{"compound": "orthorhombic bixbyite manganese sesquioxide", "observed": "Mn2O3 (ζ, perovskite, P-1): band gap 0.45 eV (direct)", "method": "HSEsol", "computed energy gap [eV]": 2.21}
{"compound": "half-Heusler MnNiSb", "method": "r²SCAN+rVV10", "energy required to separate the solid into free neutral atoms [eV/atom]": 4.11}
{"compound": "wurtzite cadmium sulphide", "space_group": "P63mc, hexagonal", "observed": "bulk modulus 62.7 GPa (greenockite, single crystal, 298 K, adiabatic)", "method": "r²SCANh", "B_0 [GPa]": 62}
{"compound": "Ba3Zr2S7", "space_group": "P42/mnm", "system": "on the r2SCAN+rVV10 structure", "observed": "band gap 1.28 eV (single crystal, 295 K, photoluminescence peak)", "method": "G0W0 and the Wannier-Mott model, for the lowest exciton, which may be dark or indirect", "remark": "estimated for the indirect exciton, with the direct one at 1.87 eV, and with the binding by the Wannier–Mott model", "computed optical (excitonic) gap [eV]": 1.79}
{"compound": "MgGa2S4 (magnesium thiogallate)", "space_group": "C2/c, monoclinic", "method": "HSEsol", "ΔH_f [eV/atom]": -1.06}
{"compound": "LiYF4", "space_group": "I41/a", "method": "vdW-DF3-opt2", "longitudinal velocity of sound [km/s]": 5.64, "speed of sound (shear) [km/s]": 2.82, "Debye temp. [K]": 407}
{"compound": "UB4", "space_group": "P4/mbm", "observed": "volume 9.96 Å³/atom (diffraction)", "method": "HSE06", "cell volume per atom [Å^3/atom]": 10.1}
{"compound": "Cs2ZnGe3S8", "space_group": "P21/c, monoclinic", "observed": "volume 27.55 Å³/atom (293 K, diffraction)", "method": "r2SCAN", "remark": "it relaxed far from the starting structure", "cell volume per atom [Å^3/atom]": 28.9}
{"compound": "cubic GaV4Se8", "observed": "a = 10.141 Å (cubic lacunar spinel, powder, 300 K, x-ray diffraction)", "method": "SCAN", "unit cell dimension a [Å]": 10.177}
{"compound": "alpha-magnesium metal", "observed": "highest zone-centre phonon 7.23 THz (hcp, 290 K, Γ3+ mode, from force-constant fit to measured phonon data)", "method": "HSEsol", "remark": "without LO-TO splitting", "highest-frequency Γ mode without LO–TO splitting [1/cm]": 264}
{"compound": "willemite-type zinc germanate", "observed": "volume 13.41 Å³/atom (diffraction)", "method": "HSE06", "cell volume per atom [Å^3/atom]": 13.4}
{"compound": "orthorhombic tin monoselenide", "space_group": "Pnma, orthorhombic", "method": "HSE06+D3", "elastic stiffness c33 [GPa]": 50.4, "elastic stiffness c44 [GPa]": 49.8, "elastic stiffness c66 [GPa]": 27.7}
{"compound": "1T-zirconium diselenide", "space_group": "P-3m1, trigonal", "method": "r²SCAN+D3", "remark": "the highest of several in any direction", "LO(Γ) frequency [1/cm]": 265}
{"compound": "portlandite (slaked lime)", "observed": "shear modulus 21.2 GPa (single crystal, Brillouin scattering), Young's modulus 38 GPa, Poisson's ratio 0.23 (single crystal, Brillouin scattering), C11 102.8 GPa (single crystal, Brillouin scattering), C12 32.1 GPa (single crystal, Brillouin scattering), C13 8.4 GPa (portlandite, single crystal, Brillouin spectroscopy)", "method": "r2SCAN", "shear modulus of a randomly oriented polycrystal [GPa]": 22.8, "polycrystalline Young's modulus E [GPa]": 57.1, "ν_iso": 0.249, "elastic stiffness c11 [GPa]": 109, "elastic stiffness c12 [GPa]": 34.7, "elastic stiffness c13 [GPa]": 12.1}
{"compound": "BaMgF4 (barium magnesium fluoride)", "space_group": "Cmc21, orthorhombic", "observed": "shear modulus 33.18 GPa (orthorhombic, 293 K, Hill average of single-crystal constants, ultrasonic pulse), Poisson's ratio 0.269 (orthorhombic, 293 K, Hill average of measured single-crystal constants, ultrasonic pulse)", "method": "optB86b-vdW", "shear modulus of a randomly oriented polycrystal [GPa]": 32.0, "polycrystalline Young's modulus E [GPa]": 81.4, "ν_iso": 0.271, "elastic stiffness c11 [GPa]": 136, "elastic stiffness c12 [GPa]": 35.0, "elastic stiffness c13 [GPa]": 63.9}
{"compound": "Mg10Si3O14(OH)4", "space_group": "Pnn2, orthorhombic", "method": "PBE0", "computed direct gap E_g^dir [eV]": 7.86}